Calculated properties

Calculations on a neutral O vacancy in Sr2YAsO6 (space group R-3) (30-atom cell) with r2SCAN+D3(BJ) yield a calculated widest gap near the Fermi level of 3.043 eV and a calculated gap between filled and empty levels of 3.043 eV. Calculations on a 2D sheet of HgGaTeI with HLE16 yield a calculated widest gap near the Fermi level of 1.690 eV and a calculated gap between filled and empty levels of 1.690 eV. With r2SCAN meta-GGA, we obtain for a neutral selenium self-interstitial in α-BiSeO3Cl (24-atom cell) a calculated widest gap near the Fermi level of 2.640 eV and a calculated gap between filled and empty levels of 2.640 eV. Calculations on niobium replacing germanium in Sr2GeO4 (space group P21/c, no. 14) (1 in 4) with DD-r2SCANH yield a calculated widest gap near the Fermi level of 3.498 eV, a calculated gap between filled and empty levels of 2.816 eV, a net spin moment of the cell of 1 μB and a largest spin moment on one atom of 0.696 μB. With HSE03, we obtain for gallium replacing silver in 2H-AgAlO2 (1 in 8) a calculated widest gap near the Fermi level of 0.597 eV and a calculated gap between filled and empty levels of 0.597 eV. Measurements on undoped AgAlO2 (orthorhombic β, Pna21) find a band gap of 2.95 eV. With MN15-L, we obtain for rhodium on a lattice site in 2H-Si (1 in 36) a calculated widest gap near the Fermi level of 0.383 eV and a calculated gap between filled and empty levels of 0.000 eV. As measured, undoped Si (4-layer polytype, P63/mmc) has a band gap of 1.2 eV (optical transmission). With MS1, we obtain for a neutral silver-on-copper antisite defect in AgCu2VSe4 (space group P-42m, no. 111) (32-atom cell) a calculated widest gap near the Fermi level of 0.937 eV and a calculated gap between filled and empty levels of 0.937 eV. With PBE0, we obtain for neutral boron at an interstitial site in CaMn2NAs (space group Cmcm, no. 63) (30-atom cell) a calculated widest gap near the Fermi level of 1.202 eV, a calculated gap between filled and empty levels of 1.202 eV, a net spin moment of the cell of 1 μB and a largest spin moment on one atom of 3.633 μB. With HSE06 hybrid DFT, we obtain for a neutral La vacancy in BaLaAgS3 (space group P21/m) (24-atom cell) a calculated widest gap near the Fermi level of 1.830 eV and a calculated gap between filled and empty levels of 0.000 eV. Calculations on Ga3N2P (space group Cm, no. 8) with HSE06 hybrid DFT yield a calculated widest gap near the Fermi level of 1.099 eV and a calculated gap between filled and empty levels of 1.099 eV. With r2SCAN meta-GGA, we obtain for carbon replacing zinc in LN-type ZnTiO3 (1 in 8) (remark: doubtful: two programs disagree under PBEsol) a calculated widest gap near the Fermi level of 2.809 eV. When undoped ZnTiO3 (R-3) is measured, the band gap is 3.1 eV. With HSE06 hybrid DFT, we obtain for a neutral vacancy on the phosphorus sublattice (site 1 of 2) in Ga4NP2As (space group Pm, no. 6) (32-atom cell) a calculated widest gap near the Fermi level of 0.399 eV and a calculated gap between filled and empty levels of 0.000 eV. With DD-r2SCANH, we obtain for Mg3ZnO4 (space group C2/m) a calculated widest gap near the Fermi level of 5.933 eV and a calculated gap between filled and empty levels of 5.933 eV. With HSE06 hybrid DFT, we obtain for MgHg2Te3 (space group P3m1, no. 156) a calculated widest gap near the Fermi level of 0.519 eV and a calculated gap between filled and empty levels of 0.519 eV. With MS2, we obtain for Sc7SnO12 (space group C2, no. 5) (far pair) (remark: doubtful) a calculated widest gap near the Fermi level of 2.296 eV. Calculations on H substituting for O in scheelite-type YVO4 (space group I41/a) (12.5% H) with r2SCAN+D3(BJ)-ATM (remark: doubtful) yield a calculated widest gap near the Fermi level of 2.082 eV. In experiments on undoped YVO4 (I41/amd), the band gap is 3.78 eV (optical absorption). With mBJ, we obtain for CdZnO2 (space group P-4m2) a calculated widest gap near the Fermi level of 1.619 eV and a calculated gap between filled and empty levels of 1.619 eV. With HSE06 hybrid DFT, we obtain for a neutral vacancy on the selenium sublattice (next to 2 Cd and 2 Zn) in Cd3ZnSe4 (space group Amm2, no. 38) (32-atom cell) a calculated widest gap near the Fermi level of 1.610 eV and a calculated gap between filled and empty levels of 1.610 eV. With DFT-LDA, we obtain for ScZnCrO4 (space group Imma, no. 74) a calculated widest gap near the Fermi level of 1.271 eV and a calculated gap between filled and empty levels of 1.271 eV. Calculations on GaN with HSE06 hybrid DFT yield a calculated widest gap near the Fermi level of 3.211 eV and a calculated gap between filled and empty levels of 3.211 eV. In the lab, it shows a band gap of 3.5 eV (wurtzite, 300 K). With DSH, we obtain for a neutral vacancy on the bromine sublattice in CsO4Br (space group I41/amd, no. 141) (24-atom cell) (remark: doubtful) a calculated widest gap near the Fermi level of 3.887 eV. Calculations on N substituting for As in Al4PAs2Sb (space group Amm2) (1 in 12) with r2SCAN+SOC yield a calculated widest gap near the Fermi level of 0.589 eV and a calculated gap between filled and empty levels of 0.589 eV. With B3LYP, we obtain for a neutral S vacancy (next to 4 Cd) in MgCd5S2Se4 (space group R3) (24-atom cell) a calculated widest gap near the Fermi level of 2.405 eV and a calculated gap between filled and empty levels of 2.405 eV. With GW (G0W0 from r2SCAN), we obtain for MgCdO2 (space group Pmmn) a calculated widest gap near the Fermi level of 2.583 eV and a calculated gap between filled and empty levels of 2.583 eV. Calculations on neutral oxygen at an interstitial site in Ca2PbI6 (space group P-31m, no. 162) (27-atom cell) with HSE03 yield a calculated widest gap near the Fermi level of 2.857 eV and a calculated gap between filled and empty levels of 2.857 eV. Calculations on Na2YAgI6 (space group R3, no. 146) with SCAN yield a calculated widest gap near the Fermi level of 3.415 eV and a calculated gap between filled and empty levels of 3.415 eV. Calculations on Sn substituting for Ta in beta-Li3TaO4 (space group C2/c) (1 in 4) with r2SCAN+D3(BJ)-ATM yield a calculated widest gap near the Fermi level of 4.595 eV and a calculated gap between filled and empty levels of 0.000 eV. Experimentally, undoped Li3TaO4 (C2/c) has a smallest direct gap of 4.85 eV (diffuse reflectance). With mBJ, we obtain for C substituting for P (site 1 of 4) in GaAl5P4As2 (space group Cm) (12.5% C) a calculated widest gap near the Fermi level of 1.999 eV and a calculated gap between filled and empty levels of 0.000 eV. With HSE06+D3(BJ), we obtain for silver replacing tin in 4H-SnS2 (1 in 8) (remark: doubtful) a calculated widest gap near the Fermi level of 0.548 eV, a net spin moment of the cell of 0.500 μB and a largest spin moment on one atom of 0.082 μB. Experiment gives undoped SnS2 (4-layer polytype, P63mc) a band gap of 2.22 eV (optical absorption). With vdW-DF2, we obtain for GaPb11S2Te10 (space group P1, no. 1) a calculated widest gap near the Fermi level of 0.377 eV and a calculated gap between filled and empty levels of 0.000 eV. Calculations on strontium replacing tantalum (site 1 of 2) in BiTaO4 (space group P-1, no. 2) (1 in 4) with HSE06 hybrid DFT yield a calculated widest gap near the Fermi level of 1.724 eV, a calculated gap between filled and empty levels of 1.059 eV, a net spin moment of the cell of 1 μB and a largest spin moment on one atom of 0.235 μB. As measured, undoped BiTaO4 (P-1) has a band gap of 3.06 eV (powder, UV-vis diffuse reflectance). Calculations on barium replacing niobium in cubic pyrochlore Ca2Nb2O7 (1 in 8) with HSE06 hybrid DFT yield a calculated widest gap near the Fermi level of 2.308 eV, a calculated gap between filled and empty levels of 0.442 eV, a net spin moment of the cell of 3 μB and a largest spin moment on one atom of 0.609 μB. In experiments on undoped Ca2Nb2O7 (phase not stated), the band gap is 4.3 eV (powder).